First-principles data

crystal	symmetry	case	experiment	functional	average volume per atom [Å3/atom]
NaCl-type NaBr	-	under uniaxial strain of +2% in the [001] direction	unstrained NaBr (Fm-3m): volume 26.64 Å³/atom (diffraction)	DFT (PBE)	28
CoCu	R-3m	-	-	EAM (force field)	11